Calculations on monoclinic HfN2Nb4Zr (space group P21/m) (2 + 2 superlattice) with PBEsol yield a formation energy of -0.9 eV/atom.

Calculations on orthorhombic Ag6InSn (space group Cmmm) (1 + 1 superlattice) with r²SCAN yield a formation energy of 0.0 eV/atom.

Calculations on tetragonal AuLa2LiO2S2 (space group P-4m2) with PBEsol yield a formation energy of -2.3 eV/atom.

Calculations on Ti3Mn3O (space group P31m) (1 + 1 superlattice) with GAM (remark: doubtful: it includes the strain energy of another functional's geometry) yield a formation energy of -0.4 eV/atom.

Experimentally, Pd3Ti (P63/mmc) has a formation enthalpy of -260 kJ/mol. With PET-OMAD-S (machine-learned potential), we obtain for L12 Pd3Ti a formation energy of -0.7 eV/atom.

With MACE-MPA-0 (machine-learned potential), we obtain for V2GaC (space group P63/mmc) a formation energy of -0.5 eV/atom.

With r²SCAN, we obtain for tetragonal CoGe4Ni6Pd (space group P4mm) (2 + 2 superlattice) a formation energy of -0.2 eV/atom.

Calculations on Cs3RbK2BiAs (space group P3m1) (1 + 1 superlattice) with PET-OMAD-S (machine-learned potential) yield a formation energy of -0.3 eV/atom.

Calculations on tetragonal Bi2Ga2Sn (space group I4/mmm) with PET-OMAD-S (machine-learned potential) yield a formation energy of 0.1 eV/atom.

With r²SCAN, we obtain for orthorhombic Ge2Nb2NiPt (space group Pmc21) (1 + 1 superlattice) a formation energy of -0.6 eV/atom.

Calculations on monoclinic FeN4Ru (space group P2/m) (1 + 1 superlattice) with RPA@r2SCAN yield a formation energy of 0.4 eV/atom.

With r²SCAN, we obtain for tetragonal Ba2CuGe3Zn4 (space group P-4m2) a formation energy of -0.4 eV/atom.

Calculations on orthorhombic Co2FeGe2Mn (space group Pmc21) (1 + 1 superlattice) with MACE-MPA-0 (machine-learned potential) yield a formation energy of -0.2 eV/atom.

With vdW-DF2, we obtain for rhombohedral SSbSc2 (space group R-3m) (remark: doubtful: it includes the strain energy of another functional's geometry) a formation energy of -1.4 eV/atom.

Calculations on orthorhombic CdHg2MgSe4 (space group Pmm2) with vdW-DF-C09 (remark: doubtful: it includes the strain energy of another functional's geometry) yield a formation energy of -0.5 eV/atom.

Calculations on TaOF2 (space group P4/mmm) with PBEsol yield a formation energy of -2.8 eV/atom.

With WC, we obtain for tetragonal AgCo2 (space group I4/mmm) a formation energy of 0.3 eV/atom.

With PBEsol, we obtain for Sc2AsBi (space group R-3m) a formation energy of -1.1 eV/atom.

With BEEF-vdW, we obtain for monoclinic NNbTaZr (space group P21/m) (2 + 2 superlattice) (remark: doubtful: it includes the strain energy of another functional's geometry) a formation energy of -0.8 eV/atom.

Calculations on trigonal BaBiHZn (space group P3m1) with HSE06 yield a formation energy of -0.7 eV/atom.

With RPA@r2SCAN, we obtain for rhombohedral Co3RuTa2 (space group R-3m) (remark: doubtful: it includes the strain energy of another functional's geometry) a formation energy of -0.1 eV/atom.

Calculations on orthorhombic CsGaKPb2Tl (space group Pmm2) (1 + 1 superlattice) with r2SCAN+D3(BJ) (remark: doubtful: it includes the strain energy of another functional's geometry) yield a formation energy of -0.2 eV/atom.

Calculations on cubic IrMo3 (space group Pm-3n) with r²SCAN yield a formation energy of -0.1 eV/atom.

Calculations on hexagonal CoCrSi (space group P63/mmc) with LAK (remark: doubtful: it includes the strain energy of another functional's geometry) yield a formation energy of 0.0 eV/atom.

With r²SCAN, we obtain for TaNbCr3Co (space group P2/m) (1 + 1 superlattice) (remark: doubtful: it includes the strain energy of another functional's geometry) a formation energy of 0.1 eV/atom.

With r²SCAN, we obtain for tetragonal CoIrMn2Pt4 (space group P4/mmm) (2 + 2 superlattice) (remark: not the ground state; doubtful) a formation energy of -0.4 eV/atom.

With MACE-MPA-0 (machine-learned potential), we obtain for Ru6Co4CuNi (space group P3m1) (1 + 1 superlattice) a formation energy of 0.1 eV/atom.

Calculations on rhombohedral Ru3Sb2Ti2 (space group R3m) with BLYP (remark: doubtful: it includes the strain energy of another functional's geometry) yield a formation energy of -0.4 eV/atom.

Calculations on tetragonal Co2Ge2MoPd (space group P4mm) with PET-OMat-S (machine-learned potential) yield a formation energy of -0.1 eV/atom.

With r2SCAN+D3(BJ), we obtain for monoclinic AlLaSe2 (space group Pm) (remark: doubtful: it includes the strain energy of another functional's geometry) a formation energy of -1.6 eV/atom.

Calculations on NbMoN2 (space group P63/mmc) with r²SCAN yield a formation energy of -0.9 eV/atom.

Calculations on monoclinic La2O2STe (space group C2/m) (4 + 4 superlattice) with r²SCAN yield a formation energy of -2.8 eV/atom.